Q: What does DFT-HSE06 give for disilicon dinitride oxide (Si2N2O) (space group Cmc2_1, No. 36) (+1.5% (010) biaxial strain)?
A: The theoretical smallest direct gap is 6.169 eV.

Task: estimate the vdW-DF2 result for GeSiCSn (space group P3m1).
Answer: volume 21.6 Å³ per atom

Task: estimate the DFT-PBEsol result for Al2NP (space group R3m, No. 160).
Answer: bulk modulus 113 GPa

Task: estimate the DFT-PBEsol result for NbMo2Se4 (space group C2/m) (+3% uniaxial strain along [001], other dimensions held).
Answer: mean distance to the nearest neighbour 2.548 Å, shortest distance from Se to its first shell of neighbours 2.496 Å and longest distance from Se to its first shell of neighbours 2.776 Å

Task: estimate the DFT-PBEsol result for CoAgAl2 (space group P4/mmm, No. 123).
Answer: Drude plasma energy (in the basal plane) 5.719 eV, Drude plasma energy (along c) 6.198 eV, resistivity times mean free path, ρλ (mean over directions) 12.02 10⁻¹⁶ Ω m², resistivity times mean free path, ρλ (in the basal plane) 12.30 10⁻¹⁶ Ω m², resistivity times mean free path, ρλ (along c) 11.51 10⁻¹⁶ Ω m² and Poisson's ratio (Hill average) 0.304

Q: What does PBE+U give for NaMnVO4 (space group Pnma, No. 62)?
A: The net magnetic moment is 0.00 μB per atom.

Q: What does r2SCAN+D3(BJ) give for HfSnS4 (space group P3m1)?
A: The mean electron effective mass is 0.57 electron masses.

Task: estimate the DFT-PBE result for Mg3ZnO4 (space group Pm-3m, No. 221) (under uniaxial strain of -0.5% in the [110] direction) (remark: without LO-TO splitting).
Answer: highest zone-center phonon frequency 510 cm⁻¹

Measurements on CdS (F-43m) find a volume of 24.81 Å³/atom (diffraction).
Q: What does PBE+D3(BJ) give for zinc-blende cadmium monosulfide?
A: The volume is 25.2 Å³ per atom.

Q: What does HSE06@PBE give for a two-dimensional structure of lead monosulfide (PbS)?
A: The ionization potential is 4.88 eV.

Q: What does DFT-r2SCAN give for MgZnSiO4 (space group C2/m, No. 12) (under uniaxial strain of -1% in the [010] direction)?
A: The mean electron effective mass is 0.38 electron masses.

Task: estimate the PET-OMat-S (machine-learned potential) result for Mo2IrCo (space group P3m1, No. 156) (+0.5% (0001) biaxial strain).
Answer: volume 14.4 Å³ per atom

Q: What does SevenNet-0 (machine-learned potential) give for VNbO4 (space group Cmmm)?
A: The volume is 11.7 Å³ per atom.

Q: What does PET-OMat-S (machine-learned potential) give for VCuCl2F (space group P2/m, No. 10) (remark: not the ground state)?
A: The volume is 19.0 Å³ per atom.

Experiment gives LaSe (Fm-3m) a bulk modulus of 74 GPa (powder, synchrotron X-ray diffraction in a diamond anvil cell).
Q: What does DFT-PBE give for rock-salt lanthanum monoselenide (space group Fm-3m, No. 225)?
A: The bulk modulus is 69 GPa.

Q: What does PET-OMAD-S+D3(BJ) (machine-learned potential) give for Ga2TeSe (space group R3m, No. 160)?
A: The volume is 25.3 Å³ per atom.